We ran r2SCAN+D4+SOC on Cl2F3ISi (Cmce, #64) (at 0.5 GPa) and found that its mean atomic volume is 21.7 Å³ per atom.
We ran r2SCAN on Cu3PS4 (copper thiophosphate) (I-42m, #121) and found that its length of lattice vector a is 5.187 angstrom, its unit-cell parameter c is 10.19 angstrom, its D_calc is 4.239 g/cm3 and its average nearest-neighbor distance is 2.162 angstrom.
When AgF6Hf (Fm-3m, #225) is calculated with PBEsol, the average DOS within approximately ±0.2 eV of the Fermi level is 0.682 states/eV per atom.
When HfTe6TiV (P3m1, #156) (+1.6% biaxial strain parallel to (0001), zero out-of-plane strain) is calculated with r2SCAN+D3(BJ), the average nearest-neighbor distance is 2.799 angstrom, the min. Te–1NN distance is 2.746 angstrom and the distance from tellurium to the furthest atom in its first coordination sphere is 2.864 angstrom.
We ran r2SCAN on CuAlF6 (P-3) (-0.8% biaxial strain in the (0001) plane) (remark: doubtful) and found that its largest local magnetic moment (spin contribution) is 1.125 Bohr magnetons.
When Ag2Co2In3Sb3 (P3m1, #156) (at 4 GPa) is calculated with HSE12s, the calculated bandgap energy is 0.00 eV.
We ran r2SCAN on PuSi (Pnma) and found that its average DOS within approximately ±0.2 eV of the Fermi level is 0.669 states/eV per atom, its spin polarisation near the Fermi level is 52.63 % and its largest local magnetic moment (spin contribution) is 5.364 Bohr magnetons.
When ordered Mg0.2Zn0.8S0.6Se0.4 (R3m, #160) is calculated with CAM-B3LYP, the calculated bandgap energy is 5.18 eV.
When SrSi4O9 (C2) is calculated with HSE06, the calculated bandgap energy is 6.58 eV.
When As2Ca3Lu3PS3 (Cm, #8) is calculated with PBEsol, the mean atomic volume is 22.2 Å³ per atom.
When Si3Sn4 (R3m, #160) is calculated with rev-vdW-DF2 (remark: doubtful: it includes the strain energy of another functional's geometry), the enthalpy of formation is 0.17 eV per atom.
When BiNa2O4Y (P2/m, #10) is calculated with PBEsol, the static k value is 34.7.
When Cu6SnMoS8 (F-43m) (+1.8% shear strain between [110] and [001]) is calculated with PBEsol, the reciprocal of the direction-averaged inverse hole effective mass is 0.371 m0, the E_strain is 0.605 meV per atom and the τ_shear is 0.560 GPa.
We ran PBEsol on Ga4MnO8Zn (F-43m, #216) (-2% (111) biaxial strain) and found that its largest local magnetic moment (spin contribution) is 4.339 Bohr magnetons, its E_strain is 9.578 meV per atom and its ⟨σ∥⟩ (tension positive) is -7.145 GPa.
We ran rVV10 on TiWS2Se2 (P-3m1) (remark: without LO-TO splitting) and found that its ω_max(Γ) is 388 cm⁻¹.
When ScPtCuIn (F-43m) is calculated with AM05, the average DOS within approximately ±0.2 eV of the Fermi level is 0.527 states/eV per atom and the ⟨vF⟩ is 5.574 10⁵ m/s.
When zinc aluminate spinel (shear strain of +4.5% between the [001] and [110] directions) is calculated with MGGAC, the reciprocal of the direction-averaged inverse hole effective mass is 0.938 m0.
We ran PET-OMat-S (machine-learned potential) on AuIn2 (Pnma) (+0.8% biaxial strain in the (100) plane) and found that its mean atomic volume is 23.7 Å³ per atom. Experimentally, unstrained AuIn2 (Fm-3m) has a volume of 22.91 Å³/atom (diffraction).
We ran r2SCAN on Nb2GaSn3 (Fdd2) and found that its mean atomic volume is 21.8 Å³ per atom.
We ran r2SCAN on CoGaRuTa (F-43m, #216) (-2% (111) biaxial strain) and found that its mean atomic volume is 13.6 Å³ per atom.
We ran SevenNet-l3i5 (machine-learned potential) on BaCa2OSb2Sr (I4mm, #107) and found that its VRH shear modulus G is 19.74 GPa, its Hill Young's modulus EH is 51.15 GPa, its elastic constant C11 is 75.04 GPa, its elastic constant C12 is 40.51 GPa, its elastic constant C13 is 24.48 GPa and its elastic constant C33 is 55.88 GPa.
When C6H16CoN10O8 (P-1, #2) (+2.4% (001) biaxial strain) is calculated with rVV10, the magnetic moment per atom is 0.07 μB per atom.
When ordered Ga0.2Al0.8As0.4Sb0.6 (I-4m2, #119) is calculated with AK13 (remark: doubtful), the conduction-band effective mass is 0.28 m0.
We ran r2SCAN on C6FeMnN6Rb2 (Fm-3m, #225) (in the unit cell of Cs2MnFeC6N6) (remark: doubtful: a control may not isolate what it is meant to, or may not be quite as described) and found that its average nearest-neighbor distance is 1.557 angstrom and its average distance from the Rb site to its 24 nearest neighbors is 3.594 angstrom.
When F6InRh (R-3, #148) is calculated with MS2, the reciprocal of the direction-averaged inverse hole effective mass is 5.192 m0.
We ran WC on Nb3CrN3 (Immm) and found that its average DOS within approximately ±0.2 eV of the Fermi level is 0.508 states/eV per atom, its spin polarisation near the Fermi level is 19.25 % and its largest local magnetic moment (spin contribution) is 1.394 Bohr magnetons.
We ran PBE on Co2In4Nd5 (Pbam, #55) and found that its enthalpy of formation is -0.38 eV per atom.
We ran PBEsol on Pt2Zn (Fd-3m, #227) and found that its mean atomic volume is 16.5 Å³ per atom.
When FeP4Ru (P2/m, #10) is calculated with r2SCAN+rVV10, the mean atomic volume is 13.5 Å³ per atom.
When C7H6Cl4N2O2 (Cc) (at 2 GPa) is calculated with r2SCAN+D3(BJ) (remark: doubtful: two programs disagree under rVV10), the reciprocal of the direction-averaged inverse hole effective mass is 5.072 m0.
We ran PBEsol on Co2Mo4NiRu (Pmm2, #25) and found that its average DOS within approximately ±0.4 eV of the Fermi level is 1.014 states/eV per atom, its VRH shear modulus G is 102.0 GPa, its Hill Young's modulus EH is 273.1 GPa, its ν_VRH is 0.338, its longitudinal sound velocity vl (polycrystalline) is 6.297 km/s and its shear sound speed (polycrystalline) is 3.115 km/s.
When Al3Ga2InN6 (Amm2, #38) is calculated with r2SCAN, the mean atomic volume is 11.1 Å³ per atom.